First-principles data

With GGA-PBEsol, we obtain for carbon incorporated on the nitrogen sublattice (site 4 of 6) in Al4GaInN6 (P3m1) (1 out of 18) a lattice parameter a of 3.190 Å, a lattice constant c of 15.66 Å, an average distance from the impurity site to the 4 nearest atoms of 1.965 Å and a relative variation of the volume per atom of 0.921 %. Calculations on lead incorporated on the aluminum sublattice in calcite-type aluminum orthoborate (1 out of 8) with GGA-PBE yield a ΔE_sub of 7.01 eV. With GGA-PBEsol, we obtain for In3AlAsSb3 (R3m) a ΔEf of -0.10 eV per atom. Calculations on Zr2Ge2PCl (P4mm) with RPBE yield a N(E) within ~0.4 eV of EF of 0.227 states/eV per atom. With GGA-PBEsol, we obtain for the (100) surface plane of diplatinum silicide (Pt2Si) (I4/mmm) (slab thickness = 3.9 Å) a specific surface energy of 1.80 J m⁻². With GGA-PBEsol, we obtain for the (100) surface of Ti2Pt2AlAs (Pmn21) (5.8 Å film) (remark: doubtful: the cells may differ in a second way, such as a distortion that only some of them made, so their differences needn't come from the stated change) a z_max − z_min of the slab's atomic positions of 5.049 Å. Calculations on the (11-20) surface plane of VTlC2 (R3m) (slab thickness = 7.0 Å) with GGA-PBEsol yield an IP of 3.85 eV. Calculations on wurtzite AlN (P63mc) with HSE06@PBE yield a calculated VBM–CBM gap of 5.36 eV. As measured, AlN (P63mc) has a band gap of 6.2 eV (2H, direct). With MACE-MPA-0 (machine-learned potential), we obtain for Al2YGdO6 (R32) a volume per atom of 10.5 Å^3/atom. Calculations on Ga substituting for Si in C40 TaSi2 (P6222) (16.7% Ga) with WC yield a N(E) within ~0.4 eV of EF of 0.250 states/eV per atom. With GGA-PBEsol, we obtain for the (11-20) surface plane of ordered Al0.5In0.5N (R3m) (slab thickness = 4.9 Å) an average nearest-neighbor distance ⟨dNN⟩ of 1.895 Å, a z_max − z_min of the slab's atomic positions of 3.631 Å and a shortest interatomic distance d_min of 1.810 Å. With GGA-PBEsol, we obtain for a neutral nitrogen-site vacancy (next to 2 Ti and 4 Zr) in ordered Zr0.5Ti0.5N (Pmmn) (supercell size: 32 atoms) a N(E) within ~0.4 eV of EF of 0.405 states/eV per atom. Calculations on the (100) surface plane of ordered Hf0.25Ti0.75 (Imm2) (slab thickness = 6.0 Å) with revPBE (remark: doubtful) yield a N(E) within ~0.2 eV of EF of 1.190 states/eV per atom. With DFT-LDA, we obtain for rubidium graphite (RbC8) (P6/mmm) a N(E) within ~0.2 eV of EF of 0.230 states/eV per atom, a G_VRH of 73.45 GPa, a Hill Young's modulus EH of 179.5 GPa, an elastic constant C11 of 632.2 GPa, an elastic constant C12 of 94.83 GPa and an elastic constant C13 of 11.48 GPa. With r²SCAN+rVV10, we obtain for a (001)-oriented slab of magnesium oxide (MgO) (roughly 8 Å in thickness, outermost Mg sites occupied by Zn) an IP of 5.03 eV. With GGA-PBE, we obtain for the (10-10) surface plane of PdTiGe (P-62m) (slab thickness = 7.6 Å) a work function φ of 4.24 eV. With GGA-PBEsol, we obtain for the (0001) surface of η-TiNi3 (P63/mmc) (6.2 Å film) a specific surface energy of 2.47 J m⁻². With PBE+D3(BJ), we obtain for a neutral Sb vacancy in Sb2Te3 (R-3m) (35-atom cell) (remark: doubtful) a net spin magnetisation per cell of 0.012 μB and a max. atomic spin moment ms of 0.001 μB. With r²SCAN+rVV10, we obtain for the (001) surface plane of thorium monoantimonide (ThSb) (Fm-3m) (slab thickness = 12.6 Å) a calculated VBM–CBM gap of 0.00 eV. Calculations on ordered In0.5Ga0.5N (I-42d) with RPBE yield a calculated VBM–CBM gap of 0.51 eV. As measured, In0.5Ga0.5N (alloy, wurtzite, P63mc) has a band gap of 1.75 eV (film, 295 K, optical absorption). With GGA-PBE, we obtain for the (010) surface plane of PdFe3 (Cmmm) (slab thickness = 8.4 Å) a N(E) within ~0.2 eV of EF of 0.816 states/eV per atom, an electron spin polarization in an energy window around EF of -54.10 % and a max. atomic spin moment ms of 2.864 μB. Calculations on the (001) surface plane of B20 manganese monosilicide (P2_13) (slab thickness = 4.5 Å) with GGA-PBEsol (remark: doubtful: it includes the strain energy of another functional's geometry) yield a specific surface energy of 2.40 J m⁻². With SCAN, we obtain for a neutral native aluminum interstitial in Al4InP3As2 (Cm) (30 atoms per supercell, pure elements as reference) (remark: doubtful: it includes the strain energy of another functional's geometry) a formation energy of 3.38 eV. Calculations on a neutral sulfur-site vacancy (next to 3 Ti) in TiNbS4 (P-6m2) (supercell size: 24 atoms) with DFT-LDA (remark: doubtful: the cells may differ in a second way, such as a distortion that only some of them made, so their differences needn't come from the stated change) yield a N(E) within ~0.4 eV of EF of 0.492 states/eV per atom. Calculations on the (110) surface plane of Sn4Cu (Ccce) (slab thickness = 8.3 Å) with GGA-PBE yield a N(E) within ~0.2 eV of EF of 0.399 states/eV per atom. Calculations on a sheet of Hf2TiS6 (C2/m) (1 layer) with HSE yield an IP of 6.73 eV. With GGA-PBE, we obtain for W substituting for Ti in ZnTiIr2 (Fm-3m) (7.69% W) a lattice parameter a of 6.136 Å, an average distance from the impurity site to the 8 nearest atoms of 2.647 Å and a relative variation of the volume per atom of 0.435 %. With GGA-PBEsol, we obtain for the (100) surface of BaSi (Cmcm) (4.9 Å film) a N(E) within ~0.2 eV of EF of 0.996 states/eV per atom. Calculations on a neutral Ga vacancy (site 1 of 2) in GaSc2N3 (P3m1) (36-atom cell) with GGA-PBE yield a net spin magnetisation per cell of 3 μB and a max. atomic spin moment ms of 0.576 μB. Calculations on magnesium incorporated on the lithium sublattice (site 2 of 3) in Li6O2ClBr (P4/mmm) (1 out of 18) with r²SCAN yield a net spin magnetisation per cell of 1 μB. Calculations on gallium incorporated on the silicon sublattice in ZnScSi (P-6m2) (1 out of 12) with GGA-PBE yield a N(E) within ~0.4 eV of EF of 0.423 states/eV per atom. Calculations on a neutral Mg vacancy in MgCd2S2Se (Cm) (under -2.4% of biaxial strain in the (11-20) plane (on the ordered crystal's own axes), 24-atom cell, from the pure elements) with GGA-PBEsol yield a formation energy of 5.38 eV.